First-principles data

Eliashberg theory (on r2SCAN's linear response, with PBEsol's spin-orbit correction) predicts that orthorhombic La₂Cu₂Hg in Cmmm, #65 has a γ (r2SCAN, with SOC correction if any) of 17.00 mJ/(mol K²), an anisotropic Eliashberg T_c (r2SCAN, with any spin-orbit correction) of 3.2 K, an EPC constant λ (r2SCAN, SOC-corrected where applicable) of 0.83, an isotropic Eliashberg T_c (r2SCAN, SOC-corrected where applicable) of 3.1 K, a r2SCAN Fermi-surface spread of the superconducting gap Δ_k, including any spin-orbit correction of 35 % and a clean-limit London penetration depth (r2SCAN, with any spin-orbit correction) of 68 nm.

Boltzmann equation in PET-MAD, on a structure that the potential relaxed and DFT didn't gives orthorhombic magnesium silicon nitride in Pna2₁, #33 (temperature: 300) a MLIP-BTE ⟨κ_lat⟩ at room temperature of 48.55 W m-1 K-1, a κ_ph at room temperature along the most thermally conductive direction, from the BTE using a machine learning potential (MLP) of 49.85 W m-1 K-1, a phonon thermal conductivity κ_ph in the direction where it is lowest, from the Boltzmann equation with an ML potential at room temperature of 46.37 W m-1 K-1, a ratio of maximum to minimum directional lattice thermal conductivity at room temperature from the Boltzmann transport equation with a machine learning interatomic potential of 1.07, an isotopically pure mean κ_L at room temperature (MLIP, BTE) of 50.59 W m-1 K-1 and a MLIP-BTE average phonon linewidth normalized by frequency at room temperature of 0.47 %.

Experiment gives InGa3N4 (alloy, P63mc) a band gap of 2.55 eV (film, 105 nm, 295 K, optical transmission). HSE06 gives InGa3N4 in Cm a computed energy gap of 2.18 eV.

Experiment gives CaMnO3 (Pnma) a thermal conductivity of 3.5 W/(m K) (orthorhombic perovskite, undoped, approximate) and a thermal conductivity of 3.5 W/(m K) (polycrystal, 295 K). r2SCAN+U gives CaMnO3 in Pnma (remark: without scattering by spins) an a-axis lattice thermal conductivity κ_lat at room temperature (r2SCAN+U, phonon BTE) of 8.97 W m-1 K-1, a κ_lat,b (300 K, BTE, r²SCAN+U) of 8.88 W m-1 K-1, a c-axis lattice thermal conductivity at room temperature from the Boltzmann transport equation with r2SCAN+U of 8.45 W m-1 K-1, a r2SCAN+U Boltzmann-transport lattice thermal conductivity κ_l along the highest-κ direction at room temperature of 8.97 W m-1 K-1 and an average lattice thermal conductivity of the isotopically pure crystal at room temperature (BTE, r2SCAN+U) of 8.82 W m-1 K-1.

rev-vdW-DF2 predicts that YAlCO in P63mc has an enthalpy of formation of -1.78 eV per atom.

r2SCAN predicts that the (201̄) surface of monoclinic Pt₃Si₄ in C2/m, #12 has an electron work function of 4.92 eV.

r2SCAN+rVV10 gives monoclinic K₂Zn₃GeP₄ in Cm, #8 a net spin moment of 0.00 μB per atom.

HSEsol gives orthorhombic In₂AlN₃ in Cmc2₁, #36 a computed minimum vertical gap between the valence and conduction bands of 2.14 eV, a computed E_g^SOC of 2.14 eV, a calculated density of 6.24 g/cm³ and a formation energy with respect to competing phases of 10 meV/atom.